First-principles data

potassium vanadium trioxide in Pbcm, #57 / G0W0 with the Bethe-Salpeter equation (from r²SCAN) / theoretical G0W0+BSE optical gap 3.46 eV / lowest direct exciton energy (G0W0+BSE) 3.46 eV / theoretical E_b of the optical-gap exciton 2.09 eV [expt.: band gap 3.1 eV (powder, 295 K, diffuse reflectance)]
Co5 Ga2 Hf1 Mo1 Zn1 in C2/m, #12, double counting: fixed, bands: pbesol, kelvin: 600 / PBEsol+DMFT at 600 K with a fixed double counting / relative DMFT spectral weight of the magnetic ions at the poorer gap edge (taken as 0 for no gap or a gap set by a wide band) 0.00 %
BaHgIn2Te4 in P4/nbm / DFT-HSE06 / theoretical min. direct gap 0.50 eV
Cr2Se2S in C2/c / r²SCAN+rVV10 fit to orders, Monte Carlo / Curie temperature T_C by total-energy mapping 296 K